DFT results

## Li2IrFeO4 (space group R-3m)
GGA-PBE results
remark: doubtful: the run may have ended in a false, metastable or unconverged electronic or spin state
V/N: 9 Å3/atom

## Ta3VS8 (space group P3m1)
PBE+D3(BJ) results
V/N: 18 Å3/atom

## rhombohedral TaSi7C8 (space group R3m, no. 160), +1.6% uniaxial deformation along [0001]
GGA-PBE results
V/N: 11 Å3/atom

## orthorhombic Hg6SeTe5 (space group Cmmm, no. 65)
GGA-PBEsol results
V/N: 26 Å3/atom

## Cd4TeS3 (space group P-43m)
r2SCAN meta-GGA results
V/N: 28 Å3/atom

## rutile titania (space group P42/mnm, no. 136), +1% uniaxial deformation along [001]
MACE-MPA-0 (machine-learned potential) results
V/N: 11 Å3/atom
experimental value: unstrained TiO2 (P42/mnm): volume = 10.41 Å³/atom (diffraction)

## cubic perovskite lead hafnium oxide
GGA-PBEsol results
V/N: 14 Å3/atom
experimental value: PbHfO3 (Pbam): volume = 14.10 Å³/atom (100 K, diffraction)

## GaAs (space group P63/mmc)
PBE+D3(BJ) results
V/N: 19 Å3/atom
experimental value: GaAs (F-43m): volume = 22.59 Å³/atom (diffraction)

## Li2ZrN2 (space group P-3m1), +3% uniaxial strain along [11-20]
GGA-PBEsol results
V/N: 10 Å3/atom

## cubic iridium monosilicide (space group P213, no. 198)
GGA-PBEsol results
V/N: 13 Å3/atom
experimental value: IrSi (Pnma): volume = 13.99 Å³/atom (diffraction)

## tetragonal Ba2RuNbO6 (space group P4/mmm, no. 123)
SevenNet-l3i5 (machine-learned potential) results
V/N: 14 Å3/atom

## monoclinic HfSi2N4 (space group Cc, no. 9), -1.2% uniaxial deformation along [100]
PET-OMAD-S (machine-learned potential) results
V/N: 11 Å3/atom

## monoclinic Hg2SSe (space group Cm, no. 8)
r2SCAN+rVV10 results
V/N: 27 Å3/atom

## orthorhombic KScZr2O6 (space group Pmm2, no. 25)
GGA-PBEsol results
V/N: 14 Å3/atom

## rhombohedral GaAlO3 (space group R3c, no. 161)
GGA-PBE results
V/N: 9 Å3/atom

## orthorhombic MnFeNiO4 (space group Imma, no. 74), external pressure of 7.5 GPa
GGA-PBEsol results
V/N: 9 Å3/atom

## cubic Rb2CrF6 (space group Fm-3m, no. 225)
GGA-PBE results
V/N: 18 Å3/atom
experimental value: volume = 17.20 Å³/atom (diffraction)

## wolfram, (001) biaxial strain, ε = -4.5%
rVV10 results
V/N: 16 Å3/atom
experimental value: unstrained W (Im-3m): volume = 15.85 Å³/atom (298 K, diffraction)

## trigonal Mn2Sb2O5 (space group P-3m1, no. 164)
rev-vdW-DF2 results
V/N: 14 Å3/atom

## monoclinic In4BrClI2 (space group Cm, no. 8), external pressure of 1 GPa
GGA-PBEsol results
V/N: 31 Å3/atom

## Si2GeO6 (space group C222), at 2.5 GPa
PET-OMAD-S+D3(BJ) (machine-learned potential) results
V/N: 14 Å3/atom

## zinc-blende boron monophosphide (space group F-43m, no. 216), -1.5% uniaxial deformation along [111]
GFN1-xTB (tight binding) results
V/N: 12 Å3/atom
experimental value: unstrained BP (F-43m): volume = 11.68 Å³/atom (diffraction)

## triclinic ZrSiGe2O8 (space group P-1, no. 2)
GGA-PBE results
V/N: 10 Å3/atom

## trigonal SnSi5C6 (space group P3m1, no. 156)
r2SCAN+SOC results
V/N: 11 Å3/atom